Calculated properties

## ferroelectric NaNO2
r²SCAN results
n (E ∥ a): 1.348
index of refraction for b-polarized light: 1.636
refractive index for light polarized along the c axis: 1.439
experiment: refractive index 1.344 (single crystal, least principal value, typical value), refractive index 1.4125 (single crystal, along c, minimum deviation)

## Zn2In2O5 (space group R3m)
r²SCAN results
frequency of the strongest Raman-active phonon: 514 cm⁻¹
percentage contribution of the strongest mode to the total integrated Raman intensity: 79
differential Raman cross section per unit volume of the strongest line: 360 ×10⁻⁹ per cm per sr
total Raman efficiency S_tot: 450 ×10⁻⁹ per cm per sr
average high-frequency dielectric constant ε∞: 4.44

## orthorhombic ZnGeN2
r²SCAN results
max. longitudinal piezo coefficient e: 0.66 C/m2
largest longitudinal piezoelectric charge coefficient: 2.4 pC/N
maximum shear piezoelectric response d_shear: 3.7 pC/N
magnitude of the hydrostatic piezoelectric coefficient dh: 0.4 pC/N
longitudinal piezoelectric g constant maximised over direction: 25.3 mV m/N
highest thickness coupling coefficient k_t²: 1.2 %

## MgSiO3 post-perovskite (space group Cmcm), at 300 K
r²SCAN results
median mean free path of heat-carrying phonons: 11 nm
median vg (heat carriers): 5.4 km s⁻¹
median phonon lifetime (heat-carrying modes): 2.1 ps